compound, space group, case, method, remark, result, experiment
Zn3(AsO4)2, P21/c, -, BSE on r2SCAN, -, oxygen K-edge XANES linear dichroic signal 4.30 Mb; BSE depth of the lowest-energy O K-edge XAS peak below the CBM 1.1 eV, -
EuYSi4N7, P63mc, -, DFT-r2SCAN, the magnetic order is undecided, magnetic moment per atom 0.54 μB/atom, -
ullmannite-type IrSbS, -, -, DFT-HSE06, -, calculated minimum direct band gap 2.33 eV, -
Nb3S2, "I4/mmm, #139", -, rev-vdW-DF2, -, atomic volume 17.1 Å³ per atom, -
Sn4AgSe8, "R-3m, #166", -, r2SCAN+rVV10, -, magnetic moment per atom 0.00 μB/atom, -
Ga2SbSe4, P4/nnc, -, perturbation theory (r2SCAN), -, clamped-ion permittivity ε∞ used for AMSET transport calculations 8.4, -
half-Heusler BiPdGd, -, transition: Néel, "r2SCAN+U linear response, Monte Carlo", -, Néel temperature from linear-response theory 19 K, "Néel temperature = 13.2 K (from the heat capacity and magnetisation, on a single crystal)"
VTaC, "P3m1, #156", -, r2SCAN+rVV10, -, "imaginary part of the interband dielectric function averaged over 800–2500 nm 40.3; volume-normalized absorption cross-section of a small spherical particle in water, averaged over λ = 700–1350 nm 4.4 μm² per μm³; volume-normalized absorption cross-section of a small spherical particle in water, averaged over λ = 400–700 nm 11.0 μm² per μm³", -
VPO5H, "P-1, #2", -, r2SCAN+DMFT at 600 K with no U on the anions, -, E(α = 5 μm⁻¹) in DMFT (insulator) 2.8 eV; fraction of incident solar energy absorbed by the 200 nm insulating layer in DMFT 24 %; DMFT absorption coefficient at 633 nm 0.7 per μm; reflectivity at 633 nm (DMFT) 14 %, -
Chevrel-phase Mo3S4, -, -, DFT-r2SCAN, -, formation energy -0.79 eV/atom, -
Ni3SeO6, R3, "temperature: 300, grain: 20", DFT-HSE06, -, "4ph share of the total scattering rate of heat-carrying phonons at 300 K (HSE06 phonon BTE) 4.8 %; κ-weighted median phonon MFP (HSE06, BTE, 300 K) 53.6 nm", -
Bi3Te2Se, "P-3m1, #164", temperature: 300, Boltzmann equation in the hybrid HSE06+D3, relaxed again to a c axis 7% shorter than its try's, "phonon ⟨Γ/ω⟩ at 300 K (HSE06, BTE) 1.64 %; fractional contribution of the wave-like channel to κph at T = 300 K (BTE, HSE06 force constants) 8.73 %", -